Calculated properties

According to PBEsol, tetragonal NaScO<sub>2</sub> (I4<sub>1</sub>/amd) (at 4.5 gigapascals) has a cell volume per atom of 10.9 Å³/atom. Experimentally, NaScO2 (R-3m) at ambient pressure has a volume of 11.77 Å³/atom (diffraction).
According to PET-OMat-S (machine-learned potential), orthorhombic MoNiSiGe (Pmm2) has a cell volume per atom of 13.5 Å³/atom.
According to EAM (force field), cubic TiCo (Pm-3m) (at 8 gigapascals) has a cell volume per atom of 13.4 Å³/atom.
According to PBEsol, hexagonal TiWAl (P-6m2) has a cell volume per atom of 15.5 Å³/atom.
At the r2SCAN level, tetragonal Hf<sub>3</sub>NbO<sub>8</sub> (P4/mmm) shows a cell volume per atom of 10.7 Å³/atom.
According to PET-OMat-S (machine-learned potential), orthorhombic Hg<sub>2</sub>Zn<sub>3</sub>SeTe<sub>4</sub> (Imm2) has a cell volume per atom of 31.1 Å³/atom.
According to MACE-MPA-0 (machine-learned potential), rhombohedral NaCu<sub>3</sub>O<sub>2</sub> (R-3m) (at 2.5 gigapascals) has a cell volume per atom of 14.3 Å³/atom.
At the r2SCAN level, diamond cubic Si (Fd-3m) shows a cell volume per atom of 20.1 Å³/atom. As measured, it has a volume of 20.02 Å³/atom (298 K, diffraction).
At the r2SCAN level, α-rhombohedral elemental boron shows a cell volume per atom of 7.2 Å³/atom. When it is measured, the volume is 7.32 Å³/atom (diffraction).
According to GFN1-xTB (tight binding), monoclinic ordered Si<sub>0.375</sub>Ge<sub>0.625</sub> (Pm) ((010) biaxial strain, ε = +1%) has a cell volume per atom of 23.7 Å³/atom.
According to PBE, KBBF (KBe<sub>2</sub>BO<sub>3</sub>F<sub>2</sub>) (R32) has a cell volume per atom of 12.4 Å³/atom. In the lab, it shows a volume of 11.78 Å³/atom (diffraction).
At the MACE-MPA-0 (machine-learned potential) level, monoclinic ordered Ge<sub>0.5</sub>Sn<sub>2.5</sub>N<sub>4</sub> (Pm) ((001) biaxial strain, ε = +1%) shows a cell volume per atom of 16.5 Å³/atom.
At the CHGNet 0.3.0 (machine-learned potential) level, tetragonal TiVO<sub>4</sub> (P-42<sub>1</sub>m) ((001) biaxial strain, ε = +1.5%) shows a cell volume per atom of 10.6 Å³/atom.
At the PET-MAD-S 1.6 (machine-learned potential) level, B1 silver monofluoride ((001) biaxial strain, ε = +2.25%) shows a cell volume per atom of 15.2 Å³/atom. In experiments on unstrained AgF (Fm-3m), the volume is 14.89 Å³/atom (diffraction).
At the PBEsol level, cubic PdNiSi (F-43m) shows a cell volume per atom of 14.1 Å³/atom.
At the PET-OMat-S+D3(BJ) (machine-learned potential) level, Y2Sc3N5 (R-3m) (+1% biaxial strain in the (0001) plane) shows a cell volume per atom of 12.7 Å³/atom.
According to PET-OMat-S (machine-learned potential), orthorhombic TiNbSi<sub>4</sub> (Pmma) ((001) biaxial strain, ε = -3%) has a cell volume per atom of 14.3 Å³/atom.
At the r2SCAN+rVV10 level, trigonal Ge<sub>2</sub>Si (P3m1) shows a cell volume per atom of 21.6 Å³/atom.
At the PET-OMat-S (machine-learned potential) level, Ti2Fe4SnC (P4/mmm) (-3.6% biaxial strain in the (100) plane) shows a cell volume per atom of 11.4 Å³/atom.
According to rigid-ion Morse (force field), trigonal MgZn<sub>2</sub>O<sub>3</sub> (P3m1) (at 8 gigapascals) has a cell volume per atom of 11.2 Å³/atom.
According to r2SCAN, orthorhombic TaW<sub>3</sub>Si<sub>8</sub> (Immm) has a cell volume per atom of 13.7 Å³/atom.
At the rev-vdW-DF2 level, tetragonal tellurium(II) bromide (TeBr<sub>2</sub>) (P4<sub>2</sub>/mnm) shows a cell volume per atom of 40.6 Å³/atom.
According to PW91, B3 aluminum monophosphide has a cell volume per atom of 21.2 Å³/atom.
According to PBEsol, MnTe (P63/mmc) has a cell volume per atom of 21.5 Å³/atom. As measured, it has a volume of 25.20 Å³/atom (diffraction).